Simulation summary

NaCaBN2 [Cmcm, #63] by the RPA on formation and cohesion (on PBEsol's orbitals) -> random-phase-approximation (RPA) formation energy -1.00 eV per atom, cohesive energy E_coh from ACFDT-RPA 4.53 eV per atom
CsClO3 [R3m, #160] by the RPA on formation and cohesion (on PBEsol's orbitals) -> random-phase-approximation (RPA) formation energy -0.75 eV per atom, cohesive energy E_coh from ACFDT-RPA 2.53 eV per atom [observed: formation enthalpy -395.8 kJ/mol (single crystal, 298 K)]
Ni3In2 [P6_3/mmc, #194] by the RPA on formation and cohesion (on PBEsol's orbitals) (remark: from fcc In) -> random-phase-approximation (RPA) formation energy -0.16 eV per atom
RhH2 [Fm-3m] by the RPA on formation and cohesion (on PBE's orbitals) -> random-phase-approximation (RPA) formation energy 0.13 eV per atom, cohesive energy E_coh from ACFDT-RPA 3.25 eV per atom
rock-salt YBi by the RPA on formation and cohesion (on PBEsol's orbitals) -> random-phase-approximation (RPA) formation energy -1.08 eV per atom, cohesive energy E_coh from ACFDT-RPA 4.35 eV per atom [observed: formation enthalpy -44 kcal/mol (NaCl type)]
beta-MoGe2 by the RPA on formation and cohesion (on PBEsol's orbitals) -> random-phase-approximation (RPA) formation energy -0.18 eV per atom, cohesive energy E_coh from ACFDT-RPA 4.76 eV per atom
antifluorite Be2C by the RPA on formation and cohesion (on PBEsol's orbitals) -> random-phase-approximation (RPA) formation energy -0.36 eV per atom, cohesive energy E_coh from ACFDT-RPA 4.80 eV per atom [observed: formation enthalpy -28 kcal/mol (298 K), cohesive energy 5.12 eV per atom (cubic, atomization energy from thermochemical data at 298 K)]
YPtP [P6_3/mmc, #194] by the RPA on formation and cohesion (on PBEsol's orbitals) -> random-phase-approximation (RPA) formation energy -1.42 eV per atom
PdTl2 [I4/mcm, #140] by the RPA on formation and cohesion (on PBEsol's orbitals) -> random-phase-approximation (RPA) formation energy -0.17 eV per atom, cohesive energy E_coh from ACFDT-RPA 2.78 eV per atom
half-Heusler LiInSn by the RPA on formation and cohesion (on PBEsol's orbitals) (remark: from fcc In and white Sn) -> random-phase-approximation (RPA) formation energy -0.27 eV per atom
BrF3 [Cmc2_1, #36] by the RPA on formation and cohesion (on PBEsol's orbitals) -> random-phase-approximation (RPA) formation energy -0.75 eV per atom, cohesive energy E_coh from ACFDT-RPA 1.45 eV per atom
wurtzite GaAs [P63mc] by the RPA on formation and cohesion (on PBE's orbitals) -> random-phase-approximation (RPA) formation energy -0.41 eV per atom, cohesive energy E_coh from ACFDT-RPA 3.16 eV per atom [observed: GaAs (F-43m): formation enthalpy -71 kJ/mol, or -0.368 eV/atom (298 K), cohesive energy 3.26 eV per atom (bulk 3D crystal)]
RhSbO4 [I41md] by the RPA on formation and cohesion (on PBEsol's orbitals) -> random-phase-approximation (RPA) formation energy -1.21 eV per atom, cohesive energy E_coh from ACFDT-RPA 4.16 eV per atom
pyrite-type PtSb2 by the RPA on formation and cohesion (on PBEsol's orbitals) -> random-phase-approximation (RPA) formation energy -0.54 eV per atom [observed: formation enthalpy -161 kJ/mol (at 298 K, by direct synthesis calorimetry)]
ScAlCO [P6_3mc, #186] by the RPA on formation and cohesion (on PBEsol's orbitals) -> random-phase-approximation (RPA) formation energy -1.94 eV per atom, cohesive energy E_coh from ACFDT-RPA 5.99 eV per atom
YTiB4 [P6/mmm, #191] by the RPA on formation and cohesion (on PBEsol's orbitals) (remark: from hcp Ti) -> random-phase-approximation (RPA) formation energy -0.83 eV per atom
Pt4AlSi [I4_1/amd, #141] by the RPA on formation and cohesion (on PBEsol's orbitals) -> random-phase-approximation (RPA) formation energy -0.76 eV per atom
YNi4Si [Cmmm, #65] by the RPA on formation and cohesion (on PBEsol's orbitals) -> random-phase-approximation (RPA) formation energy -0.55 eV per atom
NaCl-type ScSb by the RPA on formation and cohesion (on PBEsol's orbitals) -> random-phase-approximation (RPA) formation energy -1.05 eV per atom, cohesive energy E_coh from ACFDT-RPA 4.22 eV per atom [observed: formation enthalpy -224 kJ/mol (298 K, direct synthesis calorimetry), cohesive energy 4.01 eV per atom (heats of formation)]
Zr2CAs [P6_3/mmc, #194] by the RPA on formation and cohesion (on PBEsol's orbitals) (remark: from hcp Zr and grey As) -> random-phase-approximation (RPA) formation energy -1.12 eV per atom
NbTcB [Pmma, #51] by the RPA on formation and cohesion (on PBEsol's orbitals) -> random-phase-approximation (RPA) formation energy -0.62 eV per atom
Pd2CuSn [P4/mmm, #123] by the RPA on formation and cohesion (on PBEsol's orbitals) (remark: from white Sn) -> random-phase-approximation (RPA) formation energy -0.45 eV per atom
NbTc2Si [Fm-3m, #225] by the RPA on formation and cohesion (on PBEsol's orbitals) -> random-phase-approximation (RPA) formation energy -0.44 eV per atom
Li7GaSi [P3m1, #156] by the RPA on formation and cohesion (on PBEsol's orbitals) -> random-phase-approximation (RPA) formation energy -0.21 eV per atom, cohesive energy E_coh from ACFDT-RPA 2.13 eV per atom